Simulation summary

[LDA] ZnSnN2 [R3m, #160]: theoretical density = 6.685 g/cm³, average nearest-neighbor distance = 2.021 Å, lattice constant a = 3.355 Å, cell parameter along the c axis = 16.21 Å, mean distance d_avg of the 4 nearest atoms from the Sn site = 2.075 Å
[r²SCAN] HfZrO4 [P-4m2]: theoretical density = 8.305 g/cm³, average nearest-neighbor distance = 2.064 Å, lattice constant a = 3.582 Å, cell parameter along the c axis = 5.201 Å, mean distance d_avg of the 4 nearest atoms from the Zr site = 2.070 Å
[GGA-PBE] cubic double perovskite Ba2YNbO6, biaxial ε∥ = -1.5%, (110) plane: theoretical density = 6.082 g/cm³, average nearest-neighbor distance = 2.209 Å, shortest Ba–neighbor distance in the first coordination shell = 2.960 Å, maximum first-shell bond length around barium = 3.043 Å, strain perpendicular to the (110) plane = 1.125 %; vs measured: unstrained Ba2YNbO6 (Fm-3m): density 6.11 g/cm³
[GGA-PBEsol] LiNaO2 [P4/mmm]: theoretical density = 2.356 g/cm³, average nearest-neighbor distance = 2.217 Å, lattice constant a = 3.138 Å, cell parameter along the c axis = 4.433 Å, mean distance d_avg of the 6 nearest atoms from the Li site = 2.218 Å
[GGA-PBE] YAg3 [Fm-3m, #225]: theoretical density = 8.237 g/cm³, average nearest-neighbor distance = 3.000 Å, lattice constant a = 6.929 Å, mean distance d_avg of the 8 nearest atoms from the Ag site = 3.000 Å
[GGA-PBE] CrGa4 [Im-3m, #229]: theoretical density = 6.036 g/cm³, average nearest-neighbor distance = 2.454 Å, lattice constant a = 5.668 Å, mean distance d_avg of the 8 nearest atoms from the Cr site = 2.454 Å; vs measured: a = 5.64 Å (PtHg4 type)
[GGA-PBEsol] B1 InN, biaxial ε∥ = +1.5%, (001) plane: theoretical density = 8.365 g/cm³, average nearest-neighbor distance = 2.296 Å, shortest In–neighbor distance in the first coordination shell = 2.296 Å, maximum first-shell bond length around indium = 2.360 Å, strain perpendicular to the (001) plane = -1.259 %; vs measured: unstrained InN (wurtzite, P63mc): density 6.88 g/cm³ (300 K)
[GGA-PBEsol] Cd4HgS5 [P3m1], P3m1 order with 10% unlike pairs: theoretical density = 5.393 g/cm³, average nearest-neighbor distance = 2.529 Å, lattice constant a = 4.138 Å, cell parameter along the c axis = 33.66 Å; vs measured: Cd4HgS5 (phase not stated): density 5.492 g/cm³ (orthorhombic, calculated from X-ray cell)
[GGA-PBE] rock-salt SnS: theoretical density = 5.031 g/cm³, average nearest-neighbor distance = 2.919 Å, lattice constant a = 5.839 Å, mean distance d_avg of the 6 nearest atoms from the Sn site = 2.919 Å; vs measured: a = 5.8 Å (NaCl type, 298 K); SnS (orthorhombic, Pnma): density 5.2 g/cm³
[r²SCAN] PbLaAlO4 [I4mm, #107]: theoretical density = 8.017 g/cm³, average nearest-neighbor distance = 2.100 Å, lattice constant a = 3.782 Å, cell parameter along the c axis = 12.66 Å, mean distance d_avg of the 9 nearest atoms from the Pb site = 2.676 Å
[GGA-PBEsol] GeSe [Pnma]: theoretical density = 5.809 g/cm³, average nearest-neighbor distance = 2.598 Å, lattice constant a = 7.722 Å, unit-cell edge length b = 3.850 Å, cell parameter along the c axis = 5.831 Å, mean distance d_avg of the 8 nearest atoms from the Ge site = 2.979 Å; vs measured: density 5.6 g/cm³ (orthorhombic, 298 K), a = 10.79, b = 3.82, c = 4.38 Å (diffraction, on the paper's own axes)
[GGA-PBEsol] TiNbO4 [R-3m, #166]: theoretical density = 5.867 g/cm³, average nearest-neighbor distance = 2.098 Å, lattice constant a = 3.465 Å, cell parameter along the c axis = 16.72 Å, mean distance d_avg of the 8 nearest atoms from the Nb site = 2.104 Å